Simulation summary

Ba1 La2 Te4 (space group P2/m, No. 10) | r2SCAN+rVV10 | volume 42.7 Å³/atom
Ba1 O3 S2 (space group Pnma, No. 62) | DFT-HSE06 | volume 17.3 Å³/atom
Al1 Li1 Sb1 (space group P-3m1, No. 164) | r2SCAN+rVV10 | hole mass in the heaviest direction 0.66 mₑ | holes' distance to the next band at their edge 1.37 eV | electrons' least distance to the next band, among the states near their edge 0.46 eV | least vertical distance from the holes' band to the next, near its edge 1.28 eV
ScNiSi2 (space group Cmcm) | DFT-r2SCAN | density 4.51 g/cm³ | energy above competing phases -11 meV/atom | cohesive energy 5.28 eV/atom | states at Fermi level 0.36 per eV per atom
TlInSiF6 (space group P3m1) | r2SCAN+rVV10 | density 5.73 g/cm³ | energy above competing phases 8 meV/atom | cohesive energy 4.51 eV/atom
P-Ti3AlC | DFT-r2SCAN | magnetic moment 0.00 μB/atom
Ba2 Bi1 Tl1 (space group Amm2, No. 38) | DFT-r2SCAN | magnetic moment 0.00 μB/atom
winstanleyite (TiTe3O8), spin-unpolarized | DFT-HSE06 | volume 14.3 Å³/atom [experiment: TiTe3O8 (Ia-3): volume = 13.73 Å³/atom (diffraction)]
Ca3 Co2 O6 (space group C2/m, No. 12) | DFT-r2SCAN | calculated band gap 1.61 eV [experiment: Ca3 Co2 O6 (R-3c): band gap = 1.35 eV (film, UV-visible absorption)]
cubic Laves phase LuAl2 | DFT-PBEsol | resistivity at 300 K of a square wire 8 nm wide 40.7 μΩ cm
Ir1 P1 Th1 (space group P3m1, No. 156) | DFT-r2SCAN | density 12.64 g/cm³ | cohesive energy 6.86 eV/atom | states at Fermi level 0.423 per eV per atom
rock-salt LuBi (space group Fm-3m) | r2SCAN+rVV10 | formation energy -0.93 eV/atom
Ca3 N1 Sn1 (space group Pnma, No. 62) | r2SCAN+rVV10, from the Fermi surface | mean plasma frequency 3.04 eV
Cu1 Ga1 Pd1 Rh1 (space group F-43m, No. 216) | DFT-PBEsol | magnetic moment 0.00 μB/atom
K2 O3 Te1 (space group P-3, No. 147) | DFT-r2SCAN | formation energy -1.64 eV/atom
Li1 Sb2 (space group P4/mmm, No. 123) | DFT-r2SCAN | width of the clear window above the lowest plasmon 0.16 eV | width of the hyperbolic range of photon energy 0.00 eV | chroma C* 0.00 | lightness L* 96 | redness a* 0.00 | yellowness b* 0.00
Ge1 Mg1 Ni1 (space group P4/nmm, No. 129) | DFT-PBEsol | resistivity at 300 K 15.4 μΩ cm
Bi1 F1 Te1 (space group P3m1, No. 156) | vdW-DF3-opt2 | formation energy -1.17 eV/atom
O6 Pa1 Ra2 Y1 (space group Fm-3m, No. 225) | DFT-r2SCAN (remark: or more) | electron effective mass 50.00 m_e
Na1 Sb1 Zn1 (space group P4/nmm, No. 129) | r2SCAN+rVV10 | magnetic moment 0.00 μB/atom
CuZnAl (space group P-3m1) | DFT-r2SCAN | magnetic moment 0.00 μB/atom
Al1 Br3 Sc3 (space group Pm-3m, No. 221) | phonons alone in r2SCAN, at 300 K | mean free path of electrons at 300 K in r2SCAN 12.8 nm
Ca1 In1 N1 Sr1 (space group Cmcm, No. 63) | r2SCAN+rVV10 | magnetic moment 0.00 μB/atom
Au1 Cu4 Ti1 (space group F-43m, No. 216) | isotropic Eliashberg theory in PBEsol | superconducting temperature by isotropic Eliashberg theory 3.4 K